SCAN+rVV10 run on InAl3P2As2 (Cm, monoclinic) finished: formation energy = -0.56 eV/atom
GGA-PBEsol run on Mg2HgCd3S3Te3 (P31m) (remark: doubtful: the gap is so narrow that the bands may be inverted) finished: hole mass (harmonic mean over directions) = 0.237 m_e
GGA-PBEsol run on Ca2IrH5 (I4mm, tetragonal) (remark: doubtful) finished: mean electronic relative permittivity = 7.118, long-wavelength refractive index (mean over directions) = 2.668
MACE-MPA-0 (machine-learned potential) run on WSi3C4 (Amm2, orthorhombic) finished: volume = 11.2 Å³/atom
HSE run on AuIn3As2Te2 (P-4m2, tetragonal), under 8 GPa finished: theoretical smallest direct gap = 0.339 eV
r²SCAN run on Zn3PdAg (C2/c, monoclinic), lattice parameters set to Ni3PdAg values finished: density of states within about 0.2 eV of the Fermi level = 0.259 states/eV per atom
r²SCAN run on Nb5Pb (P2/m) finished: volume = 18.9 Å³/atom
GGA-PBEsol run on BaZnGa2Mg (I-4m2, tetragonal) finished: phonon-limited resistivity at 300 K = 21.6 μΩ cm
GGA-PBEsol run on CaHgI2 (R-3m, rhombohedral) finished: theoretical smallest direct gap = 3.117 eV
r²SCAN run on BaEu4Na (P4/mmm, tetragonal) finished: lowest optical phonon at the zone centre (negative if imaginary) = 23.71 cm⁻¹
r²SCAN run on Ta2W2Al (I4/mmm, tetragonal) finished: formation energy = -0.07 eV/atom
LDA run on Sn2GeSi (Pmm2, orthorhombic), (001) biaxial strain, ε = -0.75% finished: volume = 26.2 Å³/atom
PET-OMAD-S (machine-learned potential) run on Au3Ag2In (P-6m2, hexagonal), sheared by +2.25% between the [11-20] and [0001] axes finished: energy relative to the unstrained cell = 0.869 meV/atom, shear stress = 0.805 GPa
HSEsol run on Al2Tl2SSe3 (P3m1, trigonal) (remark: doubtful: the gap is so narrow that the bands may be crossed or inverted) finished: theoretical smallest direct gap = 1.936 eV
HSE run on Ta2VB4 (Immm, orthorhombic) finished: elastic Debye temperature = 696.1 K
HSE run on Ca2SiGe3O10 (P-1, triclinic) finished: theoretical band gap = 4.90 eV
LDA run on BaAs2O4 (R-3m, rhombohedral) (remark: doubtful: it includes the strain energy of another functional's geometry) finished: formation energy = -1.71 eV/atom
mBEEF run on TiFeNiAl (F-43m, cubic), +4.5% biaxial (001) strain at constant perpendicular cell length finished: theoretical band gap = 0.00 eV
SCAN+rVV10 run on CsPbBr3 (I4/mcm) finished: volume = 39.5 Å³/atom; vs lab value: CsPbBr3 (Pnma): volume 39.66 Å³/atom (293 K, diffraction)
GGA-PBEsol run on KRb3Sr4Bi3As (I4mm, tetragonal) (remark: doubtful) finished: hole mass (harmonic mean over directions) = 0.873 m_e
LDA run on B1 calcium selenide finished: shear modulus (Hill average) = 37.58 GPa, Young's modulus (Hill average) = 92.50 GPa, elastic constant C11 = 132.7 GPa, elastic constant C12 = 19.49 GPa, elastic constant C44 = 28.41 GPa, highest zone-centre vibration of the computed cell = 210.2 cm⁻¹
PET-OMAD-S (machine-learned potential) run on TiTaN2 (P-3m1, trigonal) finished: formation energy = -1.43 eV/atom
PET-MAD-S 1.6 (machine-learned potential) run on Mo2WB6 (R-3m, rhombohedral) (remark: doubtful: the cell and its end members may not have kept one structure) finished: energy of mixing from MoB2 and WB2 in the P6/mmm structure = -0.710 meV/atom
GGA-PBEsol run on ScZrF6 (Fm-3m, cubic) finished: formation energy = -3.65 eV/atom